DFT results

1. HfSn3O8 (Pm): PBEsol atomic volume 13.8 Å³ per atom
2. Zn2GaAl (C2/m), at 4 GPa: r2SCAN atomic volume 14.8 Å³ per atom
3. La3N2S (P-3m1): MACE-MPA-0 (machine-learned potential) atomic volume 20.8 Å³ per atom
4. Hg2Zn3S3Te2 (R3m): r2SCAN+D3(BJ)-ATM atomic volume 25.2 Å³ per atom
5. YAl2InO6 (R-3): r2SCAN atomic volume 12.1 Å³ per atom
6. Pb2MgSn3Se6 (C2/m): MACE-MPA-0 (machine-learned potential) atomic volume 27.9 Å³ per atom
7. PdSi (palladium monosilicide) (P4/nmm): OFR2 atomic volume 14.1 Å³ per atom; vs expt.: PdSi (Pnma): volume = 14.51 Å³/atom (diffraction)
8. K2ClBr (R-3m): PBEsol+D3(BJ) atomic volume 30.5 Å³ per atom
9. GeSi8C (R3m), +0.5% biaxial strain in the (10-10) plane: GFN1-xTB (tight binding) atomic volume 20.0 Å³ per atom
10. Rb4AlGa3Si2Ge2 (Imm2), +2.4% uniaxial strain along [001]: r2SCAN atomic volume 30.4 Å³ per atom
11. AlP (aluminum monophosphide) (I4mm): OFR2 atomic volume 17.5 Å³ per atom
12. Ru2PtAl3 (Cmmm), at 1.5 GPa: PET-OMAD-S (machine-learned potential) atomic volume 13.3 Å³ per atom
13. Hf2RuCu (Fm-3m): TM atomic volume 16.6 Å³ per atom
14. In3Al2SbAs4 (R3m): PBEsol atomic volume 27.2 Å³ per atom
15. Pb3CdSnTe5 (R3m): B3LYP (remark: doubtful: it relaxed to a cell whose proportions differ from the given one's by over 8%) atomic volume 37.9 Å³ per atom
16. MnPtF6 (R-3), +3% uniaxial strain along [11-20]: PET-OMat-S (machine-learned potential) atomic volume 14.7 Å³ per atom; vs expt.: unstrained MnPtF6 (R-3): volume = 13.30 Å³/atom (diffraction)
17. AgPd (P3m1): vdW-DF3-opt2 atomic volume 16.0 Å³ per atom
18. Ti2SnAsTe2 (P-4m2): HSE06+D3(BJ) atomic volume 19.6 Å³ per atom
19. Mg3ZnSeTe3 (Cm), -1.5% biaxial strain in the (100) plane: r2SCAN atomic volume 30.0 Å³ per atom
20. HgCd3Te4 (Pmm2): PBEsol atomic volume 34.2 Å³ per atom
21. Na2AgAuSe2 (P-6m2): r2SCAN+SOC atomic volume 22.7 Å³ per atom
22. BaCu2O3 (Cmmm): PBEsol atomic volume 14.6 Å³ per atom
23. BeZnCd2SeTe3 (Amm2): r2SCAN atomic volume 28.6 Å³ per atom
24. HgZn2Se3 (C2): LDA atomic volume 21.2 Å³ per atom